Relaxed structures from a DFT study of Nb on As's site in As2Se3 (C2/m)

They can include metastable forms and reference structures, such as a clean host or a free molecule. Learned potentials proposed many of the starting structures, and made any amorphous part.

A periodic cell (As19NbSe30, charge +2), relaxed in r2SCAN+rVV10 with forces of up to 0.10 eV/Å left:
50
Lattice="-0.8078 0 9.4708 6.8407 -9.333 0.0162 6.8407 9.333 0.0162" pbc="T T T"
Se 5.073 -5.546 0.318
Se 4.932 -1.838 0.266
Se 11.914 0.004 0.297
Se 4.935 1.847 0.264
Se 5.077 5.554 0.314
As 2.598 -1.942 1.27
As 9.548 0.004 1.318
As 2.601 1.948 1.27
As 9.539 -3.684 1.381
As 9.536 3.691 1.38
Se 7.144 0.001 2.645
Se 7.144 -3.704 2.714
Se 7.136 3.711 2.713
Se 7.152 -7.565 2.997
Se 7.148 7.572 2.999
Se 3.469 -3.742 3.15
Se 10.32 -1.859 3.23
Se 3.494 0.002 3.157
Se 10.314 1.868 3.227
Se 3.474 3.748 3.153
As 8.119 -5.55 4.147
As 8.067 -1.835 4.069
As 8.06 1.841 4.066
As 8.114 5.555 4.146
Nb 1.531 0.003 4.423
As 4.778 1.85 5.348
As 4.814 5.627 5.347
As 4.818 -5.618 5.352
As 4.779 -1.846 5.35
As 11.597 0.006 5.401
Se 2.417 -1.812 6.136
Se 2.417 1.817 6.135
Se 9.434 -3.697 6.276
Se 9.434 3.704 6.278
Se 9.402 0.005 6.393
Se 5.8 -7.47 6.724
Se 5.758 -3.667 6.697
Se 5.721 0 6.714
Se 5.755 3.671 6.694
Se 5.8 7.483 6.719
As 3.357 -3.854 8.204
As 10.206 -1.823 8.196
As 3.242 0.001 8.241
As 10.204 1.83 8.194
As 3.362 3.857 8.203
Se 7.851 -5.549 9.229
Se 7.877 -1.846 9.191
Se 0.937 0.004 9.174
Se 7.875 1.849 9.189
Se 7.849 5.554 9.224

A periodic cell (As19NbSe30), relaxed in r2SCAN+rVV10 with forces of up to 0.14 eV/Å left:
50
Lattice="-0.8078 0 9.4708 6.8407 -9.333 0.0162 6.8407 9.333 0.0162" pbc="T T T"
Se 5.056 -1.747 0.331
Se 11.844 -0.065 0.321
Se 5.025 1.822 0.347
Se 5.086 -5.405 0.386
Se 5.024 5.436 0.401
As 9.536 -3.736 1.299
As 9.595 -0.055 1.32
As 9.617 3.686 1.26
As 2.496 -1.714 1.522
As 2.468 1.852 1.566
Se 7.061 0.008 2.695
Se 7.055 -3.678 2.799
Se 7.131 3.676 2.795
Se 7.122 -7.449 2.911
Se 7.213 7.377 2.981
Se 10.27 -1.845 3.09
Se 10.331 1.813 3.104
Se 3.248 0.038 3.337
Se 3.395 3.753 3.286
Se 3.546 -3.753 3.393
As 8.04 -1.828 4.074
As 8.109 1.8 4.067
As 8.022 -5.503 4.232
As 8.068 5.421 4.266
Nb 1.132 0.01 4.838
As 12.181 -0.088 4.967
As 4.604 -5.229 5.085
As 4.669 -1.69 5.342
As 4.775 1.895 5.277
As 4.826 5.53 5.287
Se 2.483 1.858 6.135
Se 9.417 -3.647 6.185
Se 2.355 -1.786 6.237
Se 9.421 3.669 6.248
Se 6.334 -7.902 6.42
Se 9.237 -0.013 6.54
Se 5.856 7.436 6.529
Se 5.692 -3.53 6.562
Se 5.735 3.694 6.684
Se 5.608 0.083 6.809
As 10.079 -1.799 7.988
As 10.209 1.669 8.021
As 3.341 -3.651 8.398
As 3.38 0.039 8.352
As 3.324 3.681 8.391
Se 7.872 -1.973 9.128
Se 8.018 1.975 9.068
Se 7.799 -5.679 9.255
Se 7.851 5.654 9.275
Se 0.847 -0.03 9.451

A periodic cell (As19NbSe30, atomic moments summing to 1.4 μB), relaxed in r2SCAN+rVV10:
50
Lattice="-0.8078 0 9.4708 6.8407 -9.333 0.0162 6.8407 9.333 0.0162" pbc="T T T"
Se 5.095 -5.434 0.342
Se 4.965 -1.789 0.348
Se 4.965 1.798 0.35
Se 5.093 5.442 0.347
Se 11.968 0.003 0.371
As 9.586 -3.771 1.274
As 9.687 0 1.335
As 9.588 3.778 1.274
As 2.525 -1.794 1.519
As 2.525 1.805 1.518
Se 7.115 0.005 2.64
Se 7.101 -3.655 2.671
Se 7.105 3.663 2.676
Se 7.08 -7.46 2.903
Se 7.082 7.465 2.908
Se 3.419 -3.75 3.238
Se 10.33 -1.843 3.21
Se 10.334 1.843 3.218
Se 3.411 3.757 3.233
Se 3.167 0.005 3.303
As 8.059 -1.829 4.034
As 8.062 1.835 4.038
As 7.999 -5.484 4.115
As 8.006 5.491 4.12
Nb 0.972 0.005 4.716
As 11.652 0.003 5.143
As 4.866 -5.5 5.276
As 4.732 -1.814 5.34
As 4.734 1.825 5.343
As 4.879 5.511 5.287
Se 2.426 -1.838 6.179
Se 2.428 1.849 6.18
Se 9.551 -3.637 6.26
Se 9.546 3.644 6.262
Se 6.025 -7.619 6.425
Se 6.023 7.618 6.435
Se 9.446 0.001 6.486
Se 5.762 -3.613 6.677
Se 5.661 0.004 6.741
Se 5.767 3.621 6.685
As 10.286 -1.819 8.123
As 10.288 1.819 8.125
As 3.36 -3.69 8.296
As 3.246 0.003 8.32
As 3.359 3.696 8.298
Se 8.032 -1.869 9.076
Se 8.035 1.875 9.077
Se 7.843 -5.555 9.233
Se 7.844 5.556 9.237
Se 0.892 0 9.319

A periodic cell (As19NbSe30, charge -2), relaxed in r2SCAN+rVV10 with forces of up to 0.12 eV/Å left:
50
Lattice="-0.8078 0 9.4708 6.8407 -9.333 0.0162 6.8407 9.333 0.0162" pbc="T T T"
Se 11.876 -0.061 0.248
Se 5.113 -5.391 0.313
Se 5.012 -1.723 0.284
Se 4.926 1.836 0.354
Se 4.996 5.49 0.399
As 9.48 -3.678 1.29
As 9.639 -0.007 1.319
As 9.66 3.743 1.312
As 2.496 1.853 1.472
As 2.535 -1.813 1.612
Se 7.011 -3.552 2.672
Se 7.144 0.077 2.726
Se 7.064 -7.465 2.805
Se 7.225 3.682 2.791
Se 7.234 7.603 2.999
Se 10.306 -1.861 3.092
Se 3.343 0.091 3.193
Se 10.463 1.826 3.153
Se 3.288 3.792 3.187
Se 3.553 -3.724 3.26
As 7.873 -5.442 4.039
As 8.066 -1.791 4.032
As 8.262 1.868 4.099
As 8.214 5.46 4.227
Nb 1.163 0.228 4.665
As 12.328 -0.315 5.14
As 4.849 1.907 5.269
As 4.968 -5.379 5.435
As 4.643 -1.689 5.373
As 4.79 5.489 5.413
Se 2.56 1.932 6.079
Se 9.35 -3.705 6.221
Se 2.288 -1.72 6.179
Se 9.548 3.695 6.166
Se 6.402 -7.997 6.457
Se 9.252 -0.018 6.481
Se 5.707 -3.487 6.708
Se 5.645 0.067 6.705
Se 5.774 3.633 6.716
Se 5.799 7.193 6.792
As 10.048 -1.812 7.99
As 10.156 1.68 7.974
As 3.187 0.032 8.328
As 3.334 -3.64 8.358
As 3.298 3.743 8.361
Se 8.012 1.953 9.103
Se 7.791 -5.581 9.176
Se 7.809 -1.853 9.165
Se 0.865 -0.033 9.345
Se 7.837 5.587 9.317

A periodic cell (As19NbSe30, charge -2, atomic moments summing to 1.3 μB), relaxed in r2SCAN+rVV10 with forces of up to 0.12 eV/Å left:
50
Lattice="-0.8078 0 9.4708 6.8407 -9.333 0.0162 6.8407 9.333 0.0162" pbc="T T T"
Se 5.115 -5.415 0.329
Se 5.025 -1.756 0.302
Se 11.869 -0.074 0.287
Se 4.96 1.848 0.334
Se 5.014 5.509 0.402
As 9.5 -3.678 1.321
As 9.614 -0.027 1.327
As 9.671 3.726 1.329
As 2.532 1.866 1.426
As 2.607 -1.776 1.536
Se 7.048 -7.445 2.742
Se 7.017 -3.587 2.684
Se 7.131 0.071 2.75
Se 7.199 3.68 2.767
Se 7.2 7.535 2.887
Se 10.289 -1.857 3.121
Se 3.347 0.074 3.204
Se 10.454 1.831 3.173
Se 3.324 3.776 3.214
Se 3.498 -3.683 3.268
As 7.9 -5.509 4.022
As 8.052 -1.808 4.052
As 8.249 1.887 4.12
As 8.084 5.572 4.143
Nb 1.141 0.256 4.648
As 12.349 -0.326 5.183
As 4.583 -1.718 5.298
As 4.857 1.881 5.316
As 4.905 -5.42 5.364
As 4.814 5.511 5.446
Se 2.585 1.916 6.149
Se 9.386 -3.711 6.244
Se 2.282 -1.709 6.198
Se 9.525 3.668 6.211
Se 6.348 -7.892 6.43
Se 9.239 -0.02 6.504
Se 5.714 -3.501 6.61
Se 5.655 0.013 6.719
Se 5.793 3.65 6.747
Se 5.801 7.228 6.885
As 10.073 -1.792 8.037
As 10.144 1.693 7.975
As 3.244 0.041 8.268
As 3.342 -3.659 8.36
As 3.325 3.764 8.354
Se 8.006 1.951 9.125
Se 7.813 -5.576 9.185
Se 7.799 -1.864 9.201
Se 0.898 0.004 9.299
Se 7.866 5.576 9.3

A periodic cell (As19NbSe30, charge -4), relaxed in r2SCAN+rVV10 with forces of up to 0.15 eV/Å left:
50
Lattice="-0.8078 0 9.4708 6.8407 -9.333 0.0162 6.8407 9.333 0.0162" pbc="T T T"
Se 5.254 -5.487 0.124
Se 5.058 1.867 0.184
Se 11.92 -0.086 0.262
Se 4.994 5.577 0.261
Se 5.065 -1.943 0.438
As 2.567 1.835 1.183
As 2.735 -1.888 1.279
As 9.636 -0.248 1.463
As 9.487 3.788 1.477
As 9.251 -3.728 1.726
Se 7.111 -7.702 2.434
Se 7.233 3.615 2.622
Se 6.967 -3.549 2.778
Se 7.113 0.084 2.857
Se 10.376 -1.989 3.078
Se 3.536 0.167 3.219
Se 10.665 1.876 3.199
Se 3.28 3.714 3.188
Se 7.212 7.691 3.191
Se 3.534 -3.615 3.385
As 7.995 -6.349 4.189
As 7.541 -1.848 4.315
As 7.848 1.969 4.263
Nb 1.496 0.357 4.446
As 8.268 5.995 4.569
As 4.611 -5.939 4.844
As 5.437 2.031 5.158
As 5.168 -1.762 5.294
As 11.344 -0.191 5.256
As 4.597 5.555 5.399
Se 2.064 -1.563 6.11
Se 5.95 -7.823 6.191
Se 9.539 3.699 6.263
Se 9.203 -3.796 6.356
Se 9.249 0.029 6.37
Se 2.566 1.767 6.388
Se 5.924 0.208 6.69
Se 5.852 3.883 6.701
Se 5.561 7.349 6.731
Se 5.822 -3.449 6.846
As 3.422 0.21 8.068
As 3.668 -3.67 8.179
As 10.081 -1.925 8.212
As 10.272 1.909 8.191
As 3.245 3.861 8.256
Se 7.771 -5.705 9.137
Se 1.047 -0.064 9.127
Se 8.055 2.07 9.185
Se 7.754 -1.698 9.304
Se 7.839 5.633 9.407

A periodic cell (As19NbSe30, charge -3, atomic moments summing to 0.7 μB), relaxed in r2SCAN+rVV10 with forces of up to 0.16 eV/Å left:
50
Lattice="-0.8078 0 9.4708 6.8407 -9.333 0.0162 6.8407 9.333 0.0162" pbc="T T T"
Se 5.237 -5.465 0.157
Se 5.026 1.869 0.216
Se 11.91 -0.09 0.296
Se 4.976 5.572 0.276
Se 5.075 -1.921 0.452
As 2.564 1.865 1.186
As 2.753 -1.866 1.311
As 9.644 -0.27 1.438
As 9.448 3.824 1.395
As 9.245 -3.717 1.71
Se 7.053 -7.673 2.454
Se 7.212 3.62 2.582
Se 6.965 -3.544 2.787
Se 7.074 0.079 2.832
Se 10.374 -1.998 3.064
Se 7.189 7.69 3.147
Se 3.516 0.185 3.22
Se 3.29 3.703 3.168
Se 10.546 1.839 3.273
Se 3.534 -3.612 3.385
As 8.007 -6.338 4.186
As 7.854 1.954 4.172
As 7.529 -1.835 4.309
Nb 1.451 0.338 4.449
As 8.259 6.021 4.558
As 4.615 -5.917 4.827
As 5.36 1.995 5.239
As 5.164 -1.75 5.305
As 11.388 -0.216 5.265
As 4.644 5.539 5.414
Se 2.041 -1.565 6.129
Se 6.021 -7.856 6.16
Se 9.237 -3.79 6.348
Se 9.58 3.704 6.262
Se 9.289 0.045 6.378
Se 2.634 1.773 6.375
Se 5.968 0.194 6.72
Se 5.864 3.846 6.738
Se 5.827 -3.459 6.843
Se 5.571 7.333 6.771
As 3.422 0.185 8.114
As 3.697 -3.655 8.174
As 10.083 -1.94 8.204
As 10.303 1.91 8.196
As 3.246 3.867 8.253
Se 7.772 -5.705 9.108
Se 1.071 -0.069 9.109
Se 8.071 2.077 9.132
Se 7.747 -1.711 9.294
Se 7.837 5.656 9.413

A periodic cell (As19NbSe30, charge -1, atomic moments summing to 0.7 μB), relaxed in r2SCAN+rVV10:
50
Lattice="-0.8078 0 9.4708 6.8407 -9.333 0.0162 6.8407 9.333 0.0162" pbc="T T T"
Se 4.988 -1.769 0.343
Se 4.984 1.786 0.343
Se 5.084 -5.425 0.359
Se 11.889 -0.009 0.364
Se 5.071 5.429 0.371
As 9.583 -3.748 1.296
As 9.597 3.745 1.29
As 9.653 -0.007 1.371
As 2.524 -1.777 1.552
As 2.521 1.806 1.553
Se 7.107 0.003 2.748
Se 7.11 -3.65 2.756
Se 7.127 3.659 2.762
Se 7.113 -7.431 2.935
Se 7.127 7.426 2.951
Se 10.352 -1.853 3.14
Se 10.364 1.842 3.151
Se 3.485 -3.75 3.31
Se 3.163 0.008 3.341
Se 3.45 3.751 3.293
As 8.122 -1.83 4.092
As 8.132 1.829 4.093
As 8.042 -5.479 4.176
As 8.069 5.475 4.189
Nb 0.941 0.005 4.799
As 11.978 -0.006 4.945
As 4.827 -5.454 5.265
As 4.657 -1.798 5.319
As 4.672 1.834 5.327
As 4.879 5.505 5.305
Se 9.518 -3.628 6.225
Se 2.371 -1.834 6.215
Se 2.383 1.849 6.211
Se 9.506 3.634 6.242
Se 6.032 -7.679 6.429
Se 5.989 7.634 6.459
Se 5.737 -3.597 6.639
Se 9.131 -0.001 6.603
Se 5.748 3.62 6.676
Se 5.552 0.013 6.776
As 10.129 -1.74 8.032
As 10.152 1.721 8.039
As 3.247 0.006 8.307
As 3.353 -3.677 8.365
As 3.346 3.686 8.367
Se 7.946 -1.947 9.149
Se 7.969 1.95 9.145
Se 7.831 -5.605 9.258
Se 7.843 5.6 9.265
Se 0.849 -0.007 9.411

A periodic cell (As19NbSe30, charge +1, atomic moments summing to 0.7 μB), relaxed in r2SCAN+rVV10 with forces of up to 0.29 eV/Å left:
50
Lattice="-0.8078 0 9.4708 6.8407 -9.333 0.0162 6.8407 9.333 0.0162" pbc="T T T"
Se 5.093 -5.549 0.325
Se 4.941 -1.83 0.292
Se 11.921 0.003 0.317
Se 4.945 1.837 0.29
Se 5.096 5.558 0.323
As 2.61 -1.903 1.287
As 9.583 0.003 1.308
As 2.614 1.913 1.285
As 9.558 -3.717 1.368
As 9.556 3.724 1.369
Se 7.122 -3.683 2.653
Se 7.138 0.003 2.653
Se 7.118 3.69 2.654
Se 7.124 -7.539 2.956
Se 7.114 7.546 2.961
Se 3.42 -3.741 3.185
Se 10.309 -1.864 3.238
Se 3.449 0.003 3.151
Se 10.303 1.871 3.237
Se 3.421 3.746 3.185
As 8.021 -5.525 4.087
As 8.051 -1.841 4.055
As 8.046 1.846 4.055
As 8.02 5.531 4.087
Nb 1.449 0.002 4.394
As 4.842 -5.6 5.375
As 4.771 -1.845 5.392
As 11.59 0.005 5.384
As 4.771 1.849 5.391
As 4.84 5.608 5.374
Se 2.436 -1.823 6.169
Se 2.437 1.829 6.169
Se 9.468 -3.704 6.305
Se 9.468 3.71 6.304
Se 9.405 0.005 6.393
Se 5.837 -7.491 6.696
Se 5.767 -3.658 6.728
Se 5.736 0.002 6.736
Se 5.765 3.663 6.728
Se 5.836 7.501 6.694
As 3.365 -3.819 8.225
As 10.234 -1.839 8.184
As 3.256 0.001 8.188
As 10.233 1.845 8.185
As 3.369 3.823 8.227
Se 7.848 -5.547 9.223
Se 7.915 -1.852 9.177
Se 0.948 0.003 9.16
Se 7.914 1.856 9.177
Se 7.848 5.553 9.222

A periodic cell (As19NbSe30, charge +2), relaxed in r2SCAN+rVV10 with forces of up to 0.22 eV/Å left:
50
Lattice="-0.8078 0 9.4708 6.8407 -9.333 0.0162 6.8407 9.333 0.0162" pbc="T T T"
Se 5.112 -1.822 0.241
Se 5.114 1.824 0.237
Se 5.015 -5.634 0.323
Se 5.021 5.633 0.315
Se 11.845 0 0.368
As 9.52 -3.66 1.291
As 9.526 0.001 1.344
As 9.516 3.658 1.293
As 2.821 -1.959 1.37
As 2.821 1.958 1.369
Se 7.146 -7.465 2.711
Se 7.019 -3.774 2.663
Se 6.98 -0.002 2.652
Se 7.01 3.771 2.66
Se 7.142 7.463 2.71
Se 3.429 -3.726 3.232
Se 10.195 -1.867 3.242
Se 10.189 1.868 3.237
Se 3.435 3.721 3.236
Se 3.496 -0.004 3.28
As 7.921 -1.879 4.022
As 7.914 1.877 4.018
As 8.009 -5.607 4.109
As 1.245 -0.002 4.091
As 8.001 5.604 4.105
As 4.849 -5.631 5.419
As 4.774 -1.92 5.352
As 11.683 0.002 5.427
As 4.774 1.916 5.351
As 4.845 5.633 5.413
Se 9.44 -3.731 6.345
Se 9.445 0.002 6.319
Se 9.441 3.732 6.348
Se 2.574 -1.84 6.385
Se 2.575 1.836 6.383
Se 5.811 -3.75 6.729
Se 5.679 -0.003 6.746
Se 5.808 3.75 6.726
Se 5.816 -7.485 6.793
Se 5.816 7.487 6.786
As 3.359 -3.856 8.162
As 10.203 -1.811 8.179
Nb 3.377 -0.001 8.168
As 10.203 1.811 8.182
As 3.367 3.856 8.159
Se 7.901 -5.613 9.223
Se 7.862 -1.867 9.168
Se 1.161 -0.001 9.21
Se 7.86 1.858 9.167
Se 7.898 5.611 9.219

A periodic cell (As19NbSe30), relaxed in r2SCAN+rVV10 with forces of up to 0.17 eV/Å left:
50
Lattice="-0.8078 0 9.4708 6.8407 -9.333 0.0162 6.8407 9.333 0.0162" pbc="T T T"
Se 5.07 -1.82 0.171
Se 5.09 1.812 0.18
Se 5.001 5.584 0.227
Se 5.071 -5.619 0.313
Se 11.868 -0.056 0.327
As 9.5 -3.668 1.193
As 2.791 -1.938 1.255
As 2.799 1.913 1.411
As 9.63 0.1 1.492
As 9.642 3.56 1.468
Se 6.968 3.74 2.631
Se 7.257 -7.473 2.733
Se 7.059 -3.744 2.724
Se 6.953 -0.018 2.666
Se 7.182 7.452 2.775
Se 10.335 1.828 3.088
Se 10.256 -1.845 3.247
Se 3.593 0 3.247
Se 3.519 3.725 3.211
Se 3.504 -3.789 3.309
As 7.993 -1.861 4.057
As 1.369 -0.006 4.129
As 8.053 5.555 4.093
As 8.127 -5.597 4.154
As 7.333 1.882 4.162
As 4.99 1.915 5.134
As 4.737 -1.947 5.322
As 4.781 -5.623 5.413
As 11.638 -0.003 5.429
As 4.833 5.647 5.359
Se 9.43 -3.737 6.246
Se 2.517 -1.866 6.311
Se 9.391 0.026 6.35
Se 9.398 3.682 6.381
Se 2.425 1.748 6.46
Se 5.803 -3.759 6.674
Se 5.611 0.009 6.705
Se 5.807 3.754 6.661
Se 5.802 7.494 6.739
Se 5.799 -7.493 6.758
Nb 3.234 0.077 8.027
As 3.362 3.747 8.134
As 3.328 -3.872 8.218
As 10.113 -1.78 8.165
As 10.185 1.835 8.185
Se 7.828 -1.935 9.107
Se 7.89 -5.634 9.242
Se 7.897 1.886 9.234
Se 7.898 5.662 9.191
Se 1.083 -0.059 9.297

A periodic cell (As19NbSe30, atomic moments summing to 1.4 μB), relaxed in r2SCAN+rVV10 with forces of up to 0.18 eV/Å left:
50
Lattice="-0.8078 0 9.4708 6.8407 -9.333 0.0162 6.8407 9.333 0.0162" pbc="T T T"
Se 5.019 -5.624 0.335
Se 5.056 -1.826 0.282
Se 5.059 1.826 0.28
Se 5.021 5.624 0.333
Se 11.824 -0.001 0.375
As 9.525 -3.717 1.319
As 2.745 -1.855 1.347
As 9.525 0.001 1.328
As 2.748 1.858 1.346
As 9.524 3.718 1.32
Se 6.964 -0.001 2.643
Se 7.022 -3.783 2.667
Se 7.02 3.782 2.668
Se 7.113 -7.473 2.782
Se 7.113 7.473 2.784
Se 10.164 -1.853 3.228
Se 10.162 1.85 3.225
Se 3.47 -3.782 3.278
Se 3.509 -0.001 3.263
Se 3.47 3.776 3.275
As 7.889 -1.878 4.014
As 7.887 1.875 4.014
As 8.062 -5.598 4.127
As 1.263 0 4.112
As 8.062 5.594 4.128
As 4.871 -1.947 5.276
As 4.873 1.944 5.275
As 4.808 -5.627 5.399
As 11.654 0 5.443
As 4.81 5.626 5.398
Se 9.437 -3.712 6.346
Se 2.661 -1.838 6.322
Se 9.414 0 6.339
Se 2.664 1.839 6.322
Se 9.436 3.71 6.349
Se 5.827 -3.756 6.704
Se 5.697 -0.001 6.701
Se 5.828 3.752 6.704
Se 5.798 -7.493 6.78
Se 5.799 7.493 6.777
Nb 3.417 -0.001 8.031
As 3.399 -3.78 8.228
As 10.167 -1.844 8.174
As 10.166 1.842 8.172
As 3.401 3.78 8.223
Se 7.906 -5.649 9.202
Se 7.847 -1.89 9.168
Se 7.846 1.885 9.169
Se 7.904 5.646 9.202
Se 1.117 -0.003 9.296

A periodic cell (As19NbSe30, charge -2), relaxed in r2SCAN+rVV10:
50
Lattice="-0.8078 0 9.4708 6.8407 -9.333 0.0162 6.8407 9.333 0.0162" pbc="T T T"
Se 5.049 -1.808 0.194
Se 5.012 1.769 0.162
Se 4.976 5.588 0.307
Se 5.026 -5.558 0.383
Se 11.828 -0.034 0.387
As 2.697 -1.834 1.105
As 2.712 1.85 1.073
As 9.496 -3.875 1.25
As 9.515 -0.058 1.382
As 9.57 3.817 1.461
Se 6.963 -7.421 2.643
Se 7.01 7.439 2.618
Se 6.972 -3.749 2.73
Se 7.03 -0.014 2.738
Se 7.04 3.738 2.67
Se 3.307 0.006 3.034
Se 3.4 3.711 3.061
Se 3.424 -3.68 3.217
Se 10.217 -1.899 3.238
Se 10.227 1.886 3.28
As 1.118 0.007 3.919
As 8.002 -5.637 3.988
As 8 5.652 4.016
As 7.996 -1.901 4.099
As 7.98 1.883 4.082
As 4.764 0.949 5.342
As 4.957 5.702 5.446
As 4.872 -5.586 5.5
As 11.682 0.038 5.454
As 4.792 -1.62 5.896
Se 2.436 -1.923 6.248
Se 9.49 -3.72 6.28
Se 9.415 0.04 6.339
Se 2.667 1.818 6.264
Se 9.433 3.72 6.367
Se 5.819 -7.491 6.794
Se 5.82 3.947 6.781
Se 5.803 7.595 6.814
Se 5.805 -3.931 6.978
Se 6.165 0.726 7.251
Nb 3.672 -0.108 7.672
As 3.576 3.795 8.046
As 3.381 -3.869 8.185
As 10.097 -1.839 8.155
As 10.161 1.838 8.299
Se 1.235 -0.045 8.921
Se 7.851 -5.597 9.063
Se 7.809 -1.803 9.135
Se 7.821 5.554 9.171
Se 7.909 1.919 9.337

A periodic cell (As19NbSe30, charge -4), relaxed in r2SCAN+rVV10:
50
Lattice="-0.8078 0 9.4708 6.8407 -9.333 0.0162 6.8407 9.333 0.0162" pbc="T T T"
Se 5.078 -1.824 0.038
Se 5.084 1.824 0.033
Se 4.935 -5.601 0.309
Se 11.807 0.002 0.311
Se 4.948 5.612 0.306
As 2.795 -1.798 1.091
As 2.803 1.8 1.095
As 9.542 -3.866 1.353
As 9.44 -0.003 1.357
As 9.534 3.868 1.36
Se 7.064 -0.002 2.69
Se 7.151 -7.497 2.761
Se 7.019 -3.803 2.779
Se 7.008 3.8 2.78
Se 7.142 7.503 2.768
Se 3.605 0 3.026
Se 3.491 -3.704 3.199
Se 10.23 -1.868 3.192
Se 10.228 1.871 3.189
Se 3.499 3.705 3.202
As 1.419 0.002 3.993
As 8.133 -5.665 4.133
As 8.005 -1.902 4.081
As 8.003 1.902 4.078
As 8.125 5.666 4.133
As 4.726 -5.604 5.403
As 11.638 0.002 5.416
As 4.732 5.604 5.4
As 5.139 -1.258 5.745
As 5.143 1.238 5.739
Se 9.398 0.004 6.219
Se 9.275 -3.724 6.285
Se 9.268 3.726 6.287
Se 2.239 -1.835 6.381
Se 2.246 1.837 6.387
Se 5.652 -7.477 6.781
Se 5.68 -3.972 6.832
Se 5.684 3.963 6.82
Se 5.648 7.482 6.787
Se 6.465 -0.009 7.311
Nb 3.77 -0.003 7.556
As 3.256 -3.654 7.89
As 3.264 3.649 7.886
As 10.118 -1.894 8.259
As 10.112 1.891 8.262
Se 1.302 0.002 8.96
Se 7.791 -5.634 9.181
Se 7.785 5.635 9.177
Se 7.791 -1.937 9.281
Se 7.792 1.931 9.276

A periodic cell (As19NbSe30, charge -3, atomic moments summing to 0.7 μB), relaxed in r2SCAN+rVV10:
50
Lattice="-0.8078 0 9.4708 6.8407 -9.333 0.0162 6.8407 9.333 0.0162" pbc="T T T"
Se 5.046 -1.818 0.209
Se 5.003 1.771 0.171
Se 4.968 5.59 0.308
Se 5.02 -5.567 0.386
Se 11.823 -0.037 0.398
As 2.696 -1.839 1.088
As 2.705 1.829 1.066
As 9.492 -3.889 1.241
As 9.502 -0.055 1.398
As 9.563 3.827 1.461
Se 7.025 7.425 2.646
Se 6.972 -7.419 2.676
Se 6.983 -3.769 2.75
Se 7.051 3.75 2.69
Se 7.046 -0.012 2.751
Se 3.319 -0.003 3
Se 3.406 3.696 3.055
Se 3.438 -3.674 3.213
Se 10.208 -1.912 3.234
Se 10.22 1.882 3.276
As 1.145 -0.007 3.937
As 8.018 -5.666 4.007
As 8.019 5.671 4.035
As 7.987 -1.923 4.1
As 7.971 1.891 4.086
As 4.784 0.965 5.315
As 4.943 5.717 5.437
As 4.88 -5.59 5.503
As 11.662 0.037 5.454
As 4.792 -1.553 5.884
Se 2.442 -1.928 6.239
Se 2.678 1.828 6.246
Se 9.479 -3.72 6.281
Se 9.396 0.038 6.34
Se 9.439 3.718 6.364
Se 5.808 -7.51 6.797
Se 5.813 3.956 6.751
Se 5.794 7.599 6.808
Se 5.818 -3.951 6.966
Se 6.168 0.775 7.227
Nb 3.667 -0.089 7.693
As 3.56 3.793 8.027
As 3.405 -3.851 8.182
As 10.085 -1.832 8.17
As 10.148 1.845 8.304
Se 1.221 -0.053 8.919
Se 7.854 -5.597 9.044
Se 7.803 -1.809 9.142
Se 7.833 5.546 9.147
Se 7.904 1.914 9.353

A periodic cell (As19NbSe30, charge -1, atomic moments summing to 0.7 μB), relaxed in r2SCAN+rVV10:
50
Lattice="-0.8078 0 9.4708 6.8407 -9.333 0.0162 6.8407 9.333 0.0162" pbc="T T T"
Se 5.097 -1.814 0.179
Se 5.05 1.839 0.215
Se 5.062 -5.594 0.313
Se 11.862 -0.052 0.323
Se 5.007 5.6 0.253
As 9.515 -3.682 1.221
As 2.781 -1.892 1.221
As 2.766 1.881 1.416
As 9.624 0.122 1.48
As 9.644 3.569 1.477
Se 6.971 3.771 2.644
Se 7.073 -3.752 2.732
Se 6.955 0.003 2.658
Se 7.227 -7.481 2.812
Se 7.202 7.46 2.794
Se 10.354 1.845 3.082
Se 3.613 0.018 3.247
Se 3.515 -3.81 3.297
Se 10.246 -1.813 3.257
Se 3.565 3.757 3.253
As 7.979 -1.85 4.052
As 8.081 5.573 4.121
As 8.168 -5.59 4.179
As 1.394 0.003 4.161
As 7.322 1.902 4.168
As 4.956 1.917 5.097
As 4.837 -1.97 5.253
As 4.784 -5.638 5.397
As 11.627 -0.006 5.438
As 4.8 5.62 5.353
Se 9.411 -3.721 6.254
Se 2.611 -1.847 6.268
Se 9.382 0.032 6.361
Se 9.405 3.692 6.384
Se 2.397 1.77 6.469
Se 5.832 -3.787 6.654
Se 5.628 -0.007 6.659
Se 5.797 3.742 6.655
Se 5.794 7.496 6.731
Se 5.785 -7.497 6.772
Nb 3.277 0.044 7.981
As 3.354 -3.844 8.205
As 10.128 -1.824 8.165
As 10.177 1.829 8.183
As 3.359 3.71 8.161
Se 7.843 -1.95 9.127
Se 7.887 1.882 9.216
Se 7.911 5.697 9.161
Se 7.884 -5.639 9.259
Se 1.065 -0.008 9.329

A periodic cell (As19NbSe30, charge +1, atomic moments summing to 0.7 μB), relaxed in r2SCAN+rVV10 with forces of up to 0.16 eV/Å left:
50
Lattice="-0.8078 0 9.4708 6.8407 -9.333 0.0162 6.8407 9.333 0.0162" pbc="T T T"
Se 5.094 -1.843 0.246
Se 5.089 1.846 0.248
Se 5.007 -5.625 0.332
Se 5.013 5.626 0.326
Se 11.827 0 0.367
As 9.516 -3.687 1.305
As 9.519 0.001 1.331
As 9.51 3.687 1.304
As 2.793 -1.912 1.352
As 2.791 1.913 1.355
Se 7.148 -7.476 2.734
Se 7.019 -3.775 2.666
Se 6.978 -0.001 2.667
Se 7.011 3.773 2.664
Se 7.149 7.474 2.731
Se 3.432 -3.754 3.24
Se 10.193 -1.855 3.225
Se 10.192 1.857 3.219
Se 3.441 3.751 3.248
Se 3.509 -0.001 3.268
As 7.922 -1.881 4.023
As 7.92 1.881 4.019
As 8.026 -5.596 4.112
As 1.262 -0.002 4.103
As 8.018 5.595 4.111
As 4.827 -1.936 5.343
As 4.831 -5.633 5.412
As 11.669 0 5.434
As 4.818 1.929 5.351
As 4.826 5.629 5.407
Se 9.438 -3.718 6.338
Se 9.428 0.002 6.328
Se 9.44 3.719 6.339
Se 2.613 -1.834 6.351
Se 2.605 1.834 6.354
Se 5.816 -3.761 6.738
Se 5.712 -0.007 6.726
Se 5.813 3.757 6.737
Se 5.809 -7.49 6.784
Se 5.808 7.49 6.777
Nb 3.397 -0.004 8.101
As 3.375 -3.82 8.202
As 10.179 -1.83 8.172
As 10.177 1.827 8.174
As 3.377 3.817 8.203
Se 7.896 -5.635 9.22
Se 7.853 -1.884 9.165
Se 1.131 0.003 9.248
Se 7.85 1.875 9.163
Se 7.895 5.636 9.213
